Calculated properties

- Ga3Zn4Sr2Ge in C222, #21, In_{Ga} defect (4-fold site), 1 in 9: r²SCAN lattice constant a 6.142 Å, lattice constant b 6.153 Å, lattice constant c 10.86 Å, mean distance from the doped site to its 4 nearest neighbours 2.727 Å, change in volume per atom 1.466 %
- Sn3As2Se6 in P-3: r²SCAN lattice constant a 7.296 Å, lattice constant c 6.811 Å
- AlSc6N7 in C2/m, #12: r²SCAN lattice constant a 9.920 Å, lattice constant b 4.464 Å, lattice constant c 7.016 Å
- NbTi2Sb in P4/mmm, #123: r²SCAN lattice constant a 3.482 Å, lattice constant c 5.973 Å, density 7.117 g/cm³, mean distance to the nearest neighbour 2.870 Å, shortest distance between two atoms 2.860 Å
- monoclinic zinc diarsenide, Au_{Zn} defect (site 1 of 2), 1 in 16: r²SCAN lattice constant a 9.337 Å, lattice constant b 7.730 Å, lattice constant c 7.945 Å, mean distance from the doped site to its 4 nearest neighbours 2.490 Å, change in volume per atom 0.410 %
- MnTiVSe4 in P1, Mg substituting for Ti, 1 in 4: HSE06 lattice constant a 3.683 Å, lattice constant b 6.411 Å, lattice constant c 7.151 Å, mean distance from the doped site to its 6 nearest neighbours 2.675 Å, change in volume per atom 1.490 %
- neodymium tritelluride in Cmcm, #63: rVV10 lattice constant a 4.440 Å, lattice constant b 26.40 Å, lattice constant c 4.431 Å, density 6.740 g/cm³, mean distance to the nearest neighbour 3.197 Å, mean spacing of the layers 13.20 Å; vs measured: a = 4.35, b = 25.8, c = 4.35 Å (diffraction, on the paper's own axes)
- ReTaSi in P31m, #157, vanadium on the tantalum site, 1 in 9: r²SCAN lattice constant a 6.814 Å, lattice constant c 3.270 Å, mean distance from the doped site to its 11 nearest neighbours 2.753 Å, change in volume per atom -0.865 %
- Bi2RuCaO8 in P2/m, #10: PBEsol lattice constant a 4.904 Å, lattice constant b 6.739 Å, lattice constant c 4.965 Å
- KHSeO3 in P-1: HSE06 lattice constant a 5.158 Å, lattice constant b 5.771 Å, lattice constant c 6.768 Å, density 3.091 g/cm³, mean distance to the nearest neighbour 1.626 Å, shortest distance between two atoms 0.996 Å
- Ag2Au2La in I4/mmm, #139: r²SCAN lattice constant a 4.061 Å, lattice constant c 13.43 Å, density 11.23 g/cm³, mean distance to the nearest neighbour 2.882 Å, shortest distance between two atoms 2.783 Å
- L12 TiPt3 in Pm-3m, Mo substituting for Pt, 1 in 24: r²SCAN lattice constant a 3.921 Å, mean distance from the doped site to its 12 nearest neighbours 2.751 Å, change in volume per atom -0.037 %
- HgAg4Ge2S7 in Cc, #9, Mg_{Ag} defect (site 2 of 4), 1 in 8: r²SCAN lattice constant a 18.04 Å, lattice constant b 6.812 Å, lattice constant c 10.45 Å, mean distance from the doped site to its 4 nearest neighbours 2.461 Å, change in volume per atom 0.997 %
- B3 aluminum antimonide, Pt_{Al} defect, 1 in 27: r²SCAN lattice constant a 6.171 Å, mean distance from the doped site to its 4 nearest neighbours 2.609 Å, change in volume per atom -0.307 %
- Cs3KS2 in P-4m2: r²SCAN lattice constant a 5.662 Å, lattice constant c 8.000 Å
- NiMg2Br6 in C2/m, #12, Cl_{Br} defect (next to 2 Mg and 1 Ni), 1 in 18: r²SCAN+rVV10 lattice constant a 14.03 Å, lattice constant b 3.750 Å, lattice constant c 9.035 Å, mean distance from the doped site to its 3 nearest neighbours 2.487 Å, change in volume per atom -0.396 %
- MoNb6 in C2/m, #12: r²SCAN lattice constant a 10.38 Å, lattice constant b 3.272 Å, lattice constant c 7.340 Å, density 8.793 g/cm³, mean distance to the nearest neighbour 2.795 Å, β of the conventional cell 98.24 °
- tin selenide, Ag_{Sn} defect in a sheet, 1 in 18: PBEsol lattice constant a 4.190 Å, height between the outermost atoms 3.400 Å, mean distance from the doped site to its 5 nearest neighbours 2.824 Å, change in area per atom -1.992 %
- MoSSe in P3m1, #156, Re_{Mo} defect (next to 3 S and 3 Se), 1 in 12: r²SCAN+D3(BJ) lattice constant a 3.236 Å, lattice constant c 18.93 Å, mean distance from the doped site to its 6 nearest neighbours 2.450 Å, change in volume per atom -0.151 %
- In7N2PAs4 in Imm2, #44, Sn_{In} defect (site 1 of 7), 7.14% Sn: r²SCAN lattice constant a 4.081 Å, lattice constant b 4.109 Å, lattice constant c 39.91 Å, mean distance from the doped site to its 2 nearest neighbours 2.217 Å, change in volume per atom 0.504 %
- Mn3CoAl4 in P4/mmm, Cd substituting for Al (12-fold site), 1 in 16: r²SCAN lattice constant a 2.780 Å, lattice constant c 13.66 Å, mean distance from the doped site to its 12 nearest neighbours 2.759 Å, change in volume per atom 2.262 %
- Y2CS in P63/mmc, #194, N_{C} defect, 1 in 8: r²SCAN lattice constant a 3.698 Å, lattice constant c 12.86 Å, mean distance from the doped site to its 6 nearest neighbours 2.522 Å, change in volume per atom -1.049 %
- vacancy-ordered double perovskite Cs2TeBr6 in Fm-3m: HSE06 lattice constant a 11.18 Å; vs measured: a = 10.916 Å (single crystal, 293 K, single-crystal X-ray diffraction)
- Ga5InAsSb5 in P3m1, #156: r²SCAN lattice constant a 4.337 Å, lattice constant c 21.26 Å
- La3Se4 in I-43d: r²SCAN lattice constant a 9.106 Å; vs measured: a = 9.048 Å (diffraction)
- CdSc26N27 in Fm-3m, #225: r²SCAN lattice constant a 13.52 Å
- PtCu3Al4 in Im-3m: r²SCAN lattice constant a 5.971 Å, density 7.701 g/cm³, mean distance to the nearest neighbour 2.586 Å, mean distance from Cu to its 8 nearest neighbours 2.586 Å
- Ti3In2Se6 in C2/m, V substituting for Ti (site 2 of 2), 1 in 9: PBEsol lattice constant a 6.132 Å, lattice constant b 10.65 Å, lattice constant c 7.911 Å, mean distance from the doped site to its 6 nearest neighbours 2.547 Å, change in volume per atom -0.276 %
- Ge3Si in P3, Sb substituting for Si (site 1 of 3), 5.56% Sb: r²SCAN lattice constant a 6.886 Å, lattice constant c 6.520 Å, mean distance from the doped site to its 4 nearest neighbours 2.611 Å, change in volume per atom 1.257 %
- SnGe9Si2 in P-4m2, #115, Sb_{Sn} defect, 1 in 4: r²SCAN lattice constant a 4.050 Å, lattice constant c 17.09 Å, mean distance from the doped site to its 4 nearest neighbours 2.643 Å, change in volume per atom 0.574 %
- 2H delafossite silver aluminate, W_{Ag} defect, 1 in 8: r²SCAN lattice constant a 2.878 Å, lattice constant c 12.41 Å, mean distance from the doped site to its 2 nearest neighbours 1.928 Å, change in volume per atom 1.110 %
- MgGa2SnO6 in R3: r²SCAN lattice constant a 5.126 Å, lattice constant c 13.77 Å